{"compound": "TiPN3", "space_group": "Amm2, No. 38", "method": "DFT-r2SCAN", "Debye temperature from elastic constants [K]": 642.1}
{"compound": "NaI", "space_group": "Fm-3m, No. 225", "method": "DFT-r2SCAN", "shear modulus (VRH average) [GPa]": 10.11, "Hill-averaged Young's modulus [GPa]": 25.36, "C11 [GPa]": 35.80, "C12 [GPa]": 7.83, "C44 [GPa]": 8.12, "lab value": "shear modulus 8.5 GPa (cubic, 293 K, polycrystal average from single-crystal data), Young's modulus 21.85 GPa (NaCl structure, polycrystal, 298 K, Voigt-Reuss-Hill average of single-crystal constants, from single-crystal elastic constants), C11 30.1 GPa (single crystal), C12 8.9 GPa (NaCl type, single crystal, 298 K), C44 7.37 GPa (single crystal, 293 K, ultrasonic)"}
{"compound": "GaBSb2", "space_group": "P-4m2, No. 115", "method": "DFT-PBEsol", "lowest zone-centre optic mode frequency (negative when imaginary) [cm^-1]": 70.00}
{"compound": "SnMoS3Se", "space_group": "P3m1, No. 156", "method": "PBE+D3(BJ)", "atomic volume [Å^3/atom]": 20}
{"compound": "beta-K2SO4-type Ba2SiO4", "method": "DFT-r2SCAN", "atomic volume [Å^3/atom]": 16, "lab value": "volume 15.84 Å³/atom (diffraction)"}
{"compound": "Al4Se3S", "space_group": "P3m1, No. 156", "method": "DFT (LDA)", "theoretical lowest direct band-gap energy E_dir [eV]": 2.098}
{"compound": "TaNbC2", "space_group": "C2, No. 5", "method": "PET-OMAD-S (machine-learned potential)", "bulk modulus K [GPa]": 291}
{"compound": "CuH2AsO4", "space_group": "Pna21, No. 33", "system": "[010] axis strained uniaxially by -0.5%", "method": "DFT-PBE", "atomic volume [Å^3/atom]": 13}
{"compound": "MnNbO4", "space_group": "P2/c, No. 13", "method": "DFT-r2SCAN", "remark": "not the ground state", "atomic volume [Å^3/atom]": 11}
{"compound": "KSrCO3F", "space_group": "P-6m2, No. 187", "system": "[0001] axis strained uniaxially by +1.5%", "method": "DFT-PBE", "atomic volume [Å^3/atom]": 17, "lab value": "unstrained KSrCO3F (P-6m2): volume 16.07 Å³/atom (293 K, diffraction)"}
{"compound": "PdCoOS", "space_group": "R3m, No. 160", "method": "SevenNet-l3i5 (machine-learned potential)", "remark": "without LO-TO splitting", "maximum zone-center phonon frequency (no LO-TO splitting) [cm^-1]": 608}
{"compound": "PbSi5N8", "space_group": "Pm, No. 6", "system": "with the lattice vectors of GeSi5N8", "method": "HSE06@PBE", "theoretical lowest direct band-gap energy E_dir [eV]": 3.092}
{"compound": "CsCl-type TmCd", "method": "DFT-r2SCAN", "mean density of states in a window of roughly ±0.2 eV centred on E_F [states/eV per atom]": 3.908, "⟨v_F⟩ [10⁵ m/s]": 1.025, "spin polarization near the Fermi level [%]": -86.46, "maximum local spin moment [μB]": 1.465}
{"compound": "MoS2", "system": "two-dimensional (2D) nanosheet, isotropic in-plane strain of +1.2%", "method": "GFN1-xTB (tight binding)", "theoretical lowest direct band-gap energy E_dir [eV]": 1.277}
{"compound": "Sn3PtS6Se2", "space_group": "Cm, No. 8", "method": "PET-MAD-S 1.6+D3(BJ) (machine-learned potential)", "bulk modulus K [GPa]": 42}
{"compound": "YRh2Ge2", "space_group": "I4/mmm, No. 139", "method": "DFT-PBE", "mean density of states in a window of roughly ±0.2 eV centred on E_F [states/eV per atom]": 0.482}
{"compound": "Tl2CdGeTe4", "space_group": "I-42m, No. 121", "system": "[001] axis strained uniaxially by -1%", "method": "DFT-PBEsol", "lowest zone-centre optic mode frequency (negative when imaginary) [cm^-1]": -45.35}
{"compound": "PI3", "system": "two-dimensional (2D) nanosheet", "method": "PW91", "CBM depth below vacuum [eV]": 3.8}
{"compound": "AlB2-type TaB2", "method": "DFT-PBEsol", "Debye temperature from elastic constants [K]": 658.6, "lab value": "Debye temperature 452 K (calorimetric, low temperature, acoustic modes only convention, low-temperature heat capacity)"}
{"compound": "CrCuSeTe", "space_group": "P3m1, No. 156", "system": "[0001] axis strained uniaxially by +0.8%", "method": "DFT-PBEsol", "remark": "doubtful", "uniaxial stress (tension positive) [GPa]": 0.254}
{"compound": "VO", "space_group": "R-3m, No. 166", "system": "[0001] axis strained uniaxially by -1%", "method": "mBJ", "magnetization M [Bohr magnetons per atom]": 0.0}
{"compound": "Fe3CoPd4Ni4", "space_group": "Pmm2, No. 25", "method": "EAM (force field)", "remark": "without LO-TO splitting", "maximum zone-center phonon frequency (no LO-TO splitting) [cm^-1]": 262}
{"compound": "BaSr2Sn3O9", "space_group": "P4/mmm, No. 123", "system": "(001) biaxial strain, ε = +3%", "method": "MACE-MPA-0 (machine-learned potential)", "atomic volume [Å^3/atom]": 15}
{"compound": "CsAuTe", "space_group": "Pmma, No. 51", "system": "(001) biaxial strain, ε = -3.6%", "method": "GW (G₀W₀@LDA)", "theoretical VBM–CBM gap [eV]": 1.4}